DFT results

MgPd₂Ag (#123) by HSE12s => density of states within about 0.2 eV of the Fermi energy 0.189 states/eV per atom, Fermi velocity averaged over the Fermi surface 10.10 10⁵ m/s
Sc₄TiVNi₆ (#12) by DFT-PBEsol => average volume per atom 14.5 Å³ per atom
Sc₂InN₃ (#12) by DFT-r2SCAN => theoretical bandgap energy 1.24 eV
La3YS6 (P3m1) by DD-PBE0 => theoretical minimum vertical band gap 3.255 eV
carbon dioxide (#62) by rVV10 (remark: without LO-TO splitting) => maximum zone-center phonon frequency (no LO-TO splitting) 2320 cm-1; vs measured: CO2 (alpha-CO2 (cubic), Pa-3): highest zone-centre phonon = 2344 cm⁻¹ (film, 65 K, infrared transmission spectroscopy)
InAu₂Sb (#6) by MACE-MPA-0 (machine-learned potential) => GH 13.79 GPa, VRH Young's modulus 38.75 GPa, Voigt-Reuss-Hill Poisson ratio ν_VRH 0.405, polycrystalline longitudinal elastic wave velocity vl 2.734 km/s, polycrystalline shear wave velocity 1.095 km/s, Debye temperature from elastic wave velocities 130.3 K
Sr₂AgAuO₄ (#12) by DFT-HSE06 => theoretical bandgap energy 1.88 eV
InGa₅BAs₇ (#160) by DFT-PBEsol => single-crystal elastic constant C44 37.35 GPa, Voigt-Reuss-Hill Poisson ratio ν_VRH 0.259, Vickers hardness (empirical model) 6.124 GPa, polycrystalline longitudinal elastic wave velocity vl 4.826 km/s, polycrystalline shear wave velocity 2.751 km/s, Debye temperature from elastic wave velocities 324.4 K
AlBrI2 (Cm) by r²SCAN+D3(BJ) => formation enthalpy -1.14 eV/atom
ZrInSi₂ (#123) by DFT-r2SCAN => crystal density 5.952 g cm⁻³, mean NN distance 2.899 angstrom, cell parameter a 4.406 angstrom, lattice constant c 3.767 angstrom, average of the 12 shortest interatomic distances from the Si site 2.971 angstrom
ordered NaMgP₀.₅As₀.₅ (#99) by PET-MAD-S 1.6 (machine-learned potential) => formation enthalpy -0.78 eV/atom
WNbSiN (#25) by optB88-vdW => density of states within about 0.2 eV of the Fermi energy 0.410 states/eV per atom, Fermi velocity averaged over the Fermi surface 4.444 10⁵ m/s
CdAc₂O₄ (#139) by DFT-r2SCAN => mean NN distance 2.237 angstrom, cell parameter a 4.237 angstrom, lattice constant c 13.09 angstrom, average of the 4 shortest interatomic distances from the Cd site 2.118 angstrom
LaAgIn₅ (#123) by PET-OMAD-S (machine-learned potential) => single-crystal elastic constant C44 17.64 GPa, Voigt-Reuss-Hill Poisson ratio ν_VRH 0.351, polycrystalline longitudinal elastic wave velocity vl 3.196 km/s, polycrystalline shear wave velocity 1.532 km/s, Debye temperature from elastic wave velocities 175.7 K
ordered BaSrTiTe₁.₅Se₂.₅ (#1) by DFT-HSE06 => formation enthalpy -1.69 eV/atom
AuCuCoSn (#156) by PET-OMat-S (machine-learned potential) => lowest optical-branch frequency at the BZ center (negative for an imaginary mode) 98.08 cm-1